Simulation summary

Within r²SCAN+rVV10, yttrium palladium bismuthide (YPdBi) in P4/nmm, no. 129 is found to have a net magnetic moment μ of 0.0 Bohr magnetons per atom.

ordered CsI0.5Br0.5 in Fm-3m, no. 225 (start: r²SCAN) was studied in G0W0 from r²SCAN, where its minimum over k of Ec(k) − Ev(k) in r2SCAN-based G0W0 equals 6.84 eV and its r2SCAN-based G0W0 direct–fundamental gap difference equals 0.03 eV.

Within r2SCAN meta-GGA, La3Rh2Cu2Zn4 in Immm, no. 71 is found to have a mean atomic volume of 19 Å3/atom.

Within learned potential, on a structure that it relaxed and DFT didn't, the CaCoSi (001) surface in P4/nmm, no. 129 is found to have an E_ads(H) from an ML potential on its own relaxed geometry without DFT relaxation of -0.13 eV, an E_ads(N) from an ML potential on its own relaxed geometry without DFT relaxation of -0.90 eV and a MLIP-predicted adsorption energy difference (H minus N) at the MLIP-optimized geometry without DFT reoptimization of 0.76 eV.

LaTcSi in P4/nmm, no. 129 was studied in r2SCAN meta-GGA, where its theoretical density equals 6.68 g cm⁻³, its decomposition energy (negative if stable) equals -18 meV/atom, its cohesion energy equals 5.58 eV per atom and its electronic DOS g(EF) equals 0.54 per eV per atom.

Cu4TiS4 in P-43m, no. 215 was studied in r²SCAN+rVV10, where its net magnetic moment μ equals 0.0 Bohr magnetons per atom.

Within r2SCAN meta-GGA, LiBe4AlN4 in P21/m, no. 11 is found to have a theoretical density of 2.93 g cm⁻³ and a cohesion energy of 5.10 eV per atom.

the NiAs-type scandium monotelluride (10-10) surface in P63/mmc, no. 194 was studied in r²SCAN+rVV10, where its surface energy per unit area equals 0.8 J m⁻².

Within r2SCAN meta-GGA, the BaCo2Ge2 (001) surface in I4/mmm, no. 139 (non-spin-polarized) is found to have a workfunction of 1.5 eV.

the NV⁻ center in 3C-SiC with 2.7% ¹³C and 7% ²⁹Si under (+2, +2, +2)% strain was studied in r²SCAN broken-symmetry total energies, where its singlet–triplet splitting E(singlet) − E(triplet) equals 0.19 eV.

Ru3Ir5P4 in P-43m, no. 215 was studied in r2SCAN meta-GGA, where its theoretical VBM–CBM gap equals 0.0 eV.

Within an estimate of Eu²⁺'s light (r²SCAN+U ΔSCF and a learned potential's force constants, scaled to measurement), CsBa2Br3Cl2 in P21/c, no. 14 is found to have an estimated photon energy of the 5d–4f luminescence of divalent europium of 2.90 eV.

Within r²SCAN+rVV10, HgAsO3 in P-31m, no. 162 is found to have a net magnetic moment μ of 0.0 Bohr magnetons per atom.

Within DFT (PBE), Ca2MgNi2 in R-3 is found to have a net magnetic moment μ of 0.0 Bohr magnetons per atom.

Within r²SCAN+rVV10, the Heusler Fe2TiSi (311) surface (non-spin-polarized) is found to have a surface energy per unit area of 4.0 J m⁻².

Within HSE06 hybrid DFT, Li3AgRe4O8F16 in Pmm2, no. 25 is found to have a theoretical VBM–CBM gap of 2.3 eV.

Within DFT (PBE), BaLa4Sb2 in P4/mmm, no. 123 is found to have a mean atomic volume of 37 Å3/atom.

HfTiZnN in Cmcm, no. 63 was studied in r2SCAN meta-GGA, where its formation energy per atom equals -1.2 eV per atom.

PbCd2F6 in P-31m was studied in HSE06 hybrid DFT, where its theoretical VBM–CBM gap equals 4.8 eV.

Within the study of a defect (r²SCAN+rVV10, against HSE06's band edges), a Zn substitutional on Ga in ordered Ga0.8Al0.2As in Cmc21, no. 36 is found to have a defect formation energy at mid-gap under the most favorable growth conditions of -0.33 eV.

Within r²SCAN+rVV10, LaCCl in C2/m is found to have a mean atomic volume of 23 Å3/atom.

aluminum orthoarsenate (AlAsO4) in I41md, no. 109 was studied in r²SCAN+rVV10, where its largest principal effective mass of holes equals 1.93 m0, its energy separation between the highest and second-highest valence bands at the VBM k-point equals 0.64 eV, its closest approach in energy of the next band to the lowest conduction band in the vicinity of the CBM equals 2.82 eV and its smallest energy separation to the next band among states near the valence band maximum equals 0.57 eV.

As2O3 in Cc was studied in r2SCAN meta-GGA, where its high-frequency dielectric constant ε∞ (r2SCAN) equals 3.49.

Within r2SCAN meta-GGA, AcNiBC in P4/nmm, no. 129 is found to have a formation energy per atom of -0.2 eV per atom.

SrBiO2I in Cmmm, no. 65 was studied in DD-r²SCANH with spin-orbit coupling, where its smallest vertical gap relative to the band gap Eg, both from DD-r2SCANH equals 0.24 eV.

CrTiO5 in P4/n was studied in r²SCAN+rVV10, where its theoretical density equals 3.60 g cm⁻³ and its cohesion energy equals 5.66 eV per atom.

the CsTh3As4 (0001) surface in R-3m, no. 166 (same facet, different termination) was studied in r2SCAN meta-GGA, where its surface energy per unit area equals 0.7 J m⁻².

Within r²SCAN, GaP grown at 750 °C (anion share 0.4) with Be at a doping level of 10^19 cm⁻³ is found to have a log10 of the free hole concentration p in cm⁻³ of 19.00 and a dopant supersaturation of -0.341 eV.

Within RPBE, the HfV2Ru5Ge2 (0001) surface in R-3m, no. 166 (remark: on the Hf side of (0001), with the saddle 0.32 eV below the gas) is found to have a DFT-RPBE N2 dissociation barrier starting from the gas-phase molecule of 0.00 eV.

the PrRu2P2 (001) surface in I4/mmm, no. 139 was studied in RPBE (remark: on (001), nearest to P), where its E_ads(dissociated N2, adjacent fragments, RPBE) equals -0.68 eV.

Ta Σ5(210) GB + B + C was studied in DFT (PBE), where its boundary energy σGB equals -1.02 J m⁻², its segregation energy E_seg equals -1.87 eV per solute, its Rice–Wang embrittling potency equals -1.18 eV per solute and its ΔE_seg of the most weakly bound solute equals -1.27 eV.

Within DFT (PBE), BaPb3 in Pm-3m, no. 221 is found to have a mean atomic volume of 34 Å3/atom.